LaTi2Si2C in P4/mmm by r2SCAN meta-GGA (remark: without LO-TO splitting) -> highest phonon wavenumber at q = 0 (without LO–TO splitting) 583 cm⁻¹
HfIrRhNi in Pmmm by SevenNet-l3i5 (machine-learned potential) (remark: without LO-TO splitting) -> highest phonon wavenumber at q = 0 (without LO–TO splitting) 233 cm⁻¹
cubic titanium disulfide in Fd-3m, under biaxial strain of -2.25% in the (110) plane, other dimensions fixed by DFT (PBEsol) (remark: without LO-TO splitting) -> highest phonon wavenumber at q = 0 (without LO–TO splitting) 395 cm⁻¹
K2PtF4 in P4/mmm by DFT (PBEsol) (remark: without LO-TO splitting) -> highest phonon wavenumber at q = 0 (without LO–TO splitting) 535 cm⁻¹
MgSnP2O8 in C2/m, -0.5% biaxial strain in the (100) plane by DFT (PBEsol) (remark: without LO-TO splitting) -> highest phonon wavenumber at q = 0 (without LO–TO splitting) 1220 cm⁻¹
In4NP2As in Cm by MACE-MPA-0 (machine-learned potential) (remark: without LO-TO splitting) -> highest phonon wavenumber at q = 0 (without LO–TO splitting) 459 cm⁻¹
In2AlAsSb2 in P3m1, -1% equibiaxial strain in (0001) by r2SCAN meta-GGA (remark: without LO-TO splitting) -> highest phonon wavenumber at q = 0 (without LO–TO splitting) 345 cm⁻¹
Ti3Se in R-3c by DFT-LDA (remark: without LO-TO splitting) -> highest phonon wavenumber at q = 0 (without LO–TO splitting) 377 cm⁻¹
D03 Fe3Ga in Fm-3m, at 6 GPa by HSE06 hybrid DFT (remark: without LO-TO splitting) -> highest phonon wavenumber at q = 0 (without LO–TO splitting) 290 cm⁻¹
Ba3TiS4O in R3m by DFT (PBEsol) (remark: without LO-TO splitting) -> highest phonon wavenumber at q = 0 (without LO–TO splitting) 762 cm⁻¹
ZnCdGa4O8 in C2/m, +2.4% shear deformation between [001] and [010] by DFT (PBEsol) (remark: without LO-TO splitting) -> highest phonon wavenumber at q = 0 (without LO–TO splitting) 676 cm⁻¹
Ti2IrSi2 in Immm by HSE06 hybrid DFT (remark: without LO-TO splitting) -> highest phonon wavenumber at q = 0 (without LO–TO splitting) 521 cm⁻¹
ramsdellite TiO2 in Pnma, +2.4% biaxial strain in the (100) plane, other dimensions held by r2SCAN meta-GGA (remark: without LO-TO splitting) -> highest phonon wavenumber at q = 0 (without LO–TO splitting) 832 cm⁻¹ [measured: unstrained TiO2 (P42/mnm): highest zone-centre phonon 828 cm⁻¹ (300 K, polarised Raman)]
V2Ni in Fmmm by DFT (PBEsol) (remark: without LO-TO splitting) -> highest phonon wavenumber at q = 0 (without LO–TO splitting) 292 cm⁻¹
Rh7In in Fm-3m by HSE06 hybrid DFT (remark: without LO-TO splitting) -> highest phonon wavenumber at q = 0 (without LO–TO splitting) 260 cm⁻¹
ZnCd4SSe4 in Imm2 by Stillinger-Weber (force field) (remark: without LO-TO splitting) -> highest phonon wavenumber at q = 0 (without LO–TO splitting) 411 cm⁻¹